Computed values

- MnP-type PtGe [Pnma]: PET-OMat-S (machine-learned potential) formation energy per atom -0.46 eV atom⁻¹ [experiment: formation enthalpy = -91 kJ/mol, or -0.47 eV per atom (by direct synthesis calorimetry)]
- γ-GaSe, 2D form, 2-layer-thick film: PBE+D3(BJ) E$_{vac}$ − E$_{VBM}$ 5.49 eV [experiment: GaSe (P-6m2): ionisation energy = 5.4 eV (ultraviolet photoemission in ultrahigh vacuum)]
- triclinic ordered Sb$_2$S$_{0.5}$Se$_{0.5}$Te$_2$ [No. 1], Cu$_\text{i}^{0}$ defect, cell size N$_{atoms}$ = 30: PBE+D3(BJ) maximum host-atom displacement 0.343 angstrom
- α-Rh$_2$O$_3$: DFT-PBE lattice parameter a 5.204 angstrom, cell length c 14.10 angstrom, calculated density 7.648 g/cc, avg. NN distance r$_{NN}$ 2.060 angstrom, shortest interatomic distance 2.060 angstrom [experiment: a = 5.13, c = 13.85 Å (powder), density = 8.2 g/cm³ (rhombohedral)]
- rhombohedral Ti$_3$NbCN$_3$ [No. 160], (11-20) facet, 6.0 Å slab: DFT-PBEsol vacuum work function 3.58 eV
- Nb2GaC MAX phase [P63/mmc]: DFT-PBE DOS near E$_F$ (about ±0.4 eV) 0.415 states/eV per atom
- cubic hafnium tantalum carbide (HfTa$_3$C$_4$) [No. 221], P$_\text{C}$ defect (next to 2 Hf and 4 Ta), 1 out of 16: DFT (r2SCAN) lattice parameter a 4.546 angstrom, average distance from the impurity site to the 6 nearest atoms 2.424 angstrom, relative change in volume per atom 2.853 %
- orthorhombic PtSi [No. 62], As$_\text{Si}$ defect, 1 out of 16: DFT-PBEsol DOS near E$_F$ (about ±0.4 eV) 0.265 states/eV per atom
- sinoite (Si$_2$N$_2$O), C$_\text{N}$ defect, 1 out of 16: PET-OMat-S+D3(BJ) (machine-learned potential) substitution energy 3.51 eV
- defect chalcopyrite CdGa$_2$Se$_4$ [No. 82], +3% biaxial strain in the (001) plane: DFT-PBEsol theoretical widest DOS gap near the Fermi level E$_F$ 1.353 eV, theoretical energy gap between occupied and unoccupied states 1.353 eV [experiment: unstrained CdGa2Se4 (I-4): band gap = 2.43 eV]
- hexagonal MoSiC$_2$ [No. 186], N$_\text{C}$ defect (next to 3 Mo and 1 Si), 1 out of 16: DFT (r2SCAN) substitution energy -1.62 eV
- rhombohedral niobium selenide (NbSe$_2$) [No. 166], 2D form, 4-layer-thick film: r²SCAN+rVV10 DOS near E$_F$ (about ±0.2 eV) 0.564 states/eV per atom
- Cu3SbSe4 [I-42m], Zn substituting for Cu (site 1 of 2), 1 in 12: DFT-PBEsol DOS near E$_F$ (about ±0.4 eV) 0.381 states/eV per atom
- monoclinic SnSiGeC$_3$ [No. 8]: r²SCAN0 (remark: doubtful: it includes the strain energy of another functional's geometry) ΔE$_{mix}$ vs. P3m1 SnSi$_2$C$_3$ and P3m1 SnGe$_2$C$_3$ -2.069 meV/atom
- tetragonal strontium zinc nitride (Sr$_2$ZnN$_2$) [No. 139]: DFT (r2SCAN) lattice parameter a 3.858 angstrom, cell length c 12.81 angstrom [experiment: a = 3.857, c = 12.935 Å (diffraction)]
- ThCo2Si2 [I4/mmm], As substituting for Si, 1 in 10: DFT (LDA) DOS near E$_F$ (about ±0.4 eV) 0.807 states/eV per atom, net spin magnetisation per cell 5.029 μB, largest local spin magnetic moment μ$_{spin}$ 0.533 μB
- rhombohedral hafnium zirconium carbide (Hf$_2$Zr$_2$C$_3$) [No. 160]: DFT-PBEsol DOS near E$_F$ (about ±0.4 eV) 0.367 states/eV per atom
- CoAuSe4 [P21/c], (010) surface, 12.0 Å film: SevenNet-l3i5 (machine-learned potential) surface energy per unit area 0.14 J m-2
- orthorhombic Fe$_3$Pt$_4$Ni$_5$ intermetallic [No. 47]: WC (remark: doubtful: it includes the strain energy of another functional's geometry) formation energy per atom -0.15 eV atom⁻¹
- Sn2SSe3 [P21/m], sheet, 1 layer: r²SCAN+D3(BJ) E$_{vac}$ − E$_{VBM}$ 6.33 eV
- trigonal Ga$_2$CO [No. 156], (11-20) facet, 5.0 Å slab: BLYP (remark: doubtful) DOS near E$_F$ (about ±0.2 eV) 0.173 states/eV per atom
- ZnSiN2 [R3m], Ga substituting for Zn, under -1% of biaxial strain in the (0001) plane (on the ordered crystal's own axes), 1 in 7: DFT-PBE lattice parameter a 3.055 angstrom, cell length c 15.72 angstrom, average distance from the impurity site to the 4 nearest atoms 1.937 angstrom, relative change in volume per atom -0.304 %
- WMo2 [Fmmm]: DFT-PBE DOS near E$_F$ (about ±0.2 eV) 0.570 states/eV per atom, mean Fermi velocity ⟨v$_F$⟩ 7.350 10⁵ m/s
- cubic ordered ZnSe$_{0.25}$S$_{0.75}$ [No. 215], Mg$_\text{Zn}$ defect, 1 out of 16: HSE06@PBE theoretical widest DOS gap near the Fermi level E$_F$ 3.071 eV, theoretical energy gap between occupied and unoccupied states 3.071 eV
- C40 VSi$_2$ [No. 181], (0001) facet, 10.6 Å slab: DFT-PBEsol magnetic moment per atom 0.19 μB per atom
- tetragonal copper oxide (CuO) [No. 131]: DFT (r2SCAN) lattice parameter a 2.899 angstrom, cell length c 5.134 angstrom, calculated density 6.121 g/cc, avg. NN distance r$_{NN}$ 1.936 angstrom, shortest interatomic distance 1.936 angstrom [experiment: CuO (tenorite, C2/c): density = 6.4 g/cm³]
- orthorhombic ordered In$_{0.4}$Ga$_{0.6}$P$_{0.4}$Sb$_{0.6}$ [No. 44]: DFT (r2SCAN) ΔE$_{mix}$ vs. Imm2 In$_5$P$_2$Sb$_3$ and Imm2 Ga$_5$P$_2$Sb$_3$ -5.625 meV/atom
- monoclinic gallium aluminum oxide (GaAlO$_3$) [No. 8], Pb$_\text{Al}$ defect (4-fold site), doped with 16.7% lead: DFT-PBEsol lattice parameter a 12.22 angstrom, b 3.043 angstrom, cell length c 5.840 angstrom, average distance from the impurity site to the 4 nearest atoms 2.148 angstrom, relative change in volume per atom 5.307 %
- CaBi2 [Cmcm], (001) surface, 4.5 Å film: DFT (r2SCAN) vacuum work function 3.98 eV
- SnGeSb4Te8 [Cm], sheet, 1 layer: HSE06@PBE (remark: doubtful) conduction band minimum below the vacuum level 4.58 eV
- HgTe [F-43m]: DFT-PBE (remark: doubtful) polycrystalline P-wave velocity 2.561 km/s, v$_t$ (polycrystal) 1.194 km/s, elastic-constant Debye temperature T$_D$ 119.7 K [experiment: longitudinal speed of sound = 2.76 km/s (298 K), Debye temperature = 138 K]
- hexagonal titanium manganese oxide (Ti$_3$MnO$_8$) [No. 186], Mn$_\text{Ti}^{0}$ defect, cell size N$_{atoms}$ = 24: PW91 net spin magnetisation per cell 9 μB, largest local spin magnetic moment μ$_{spin}$ 2.765 μB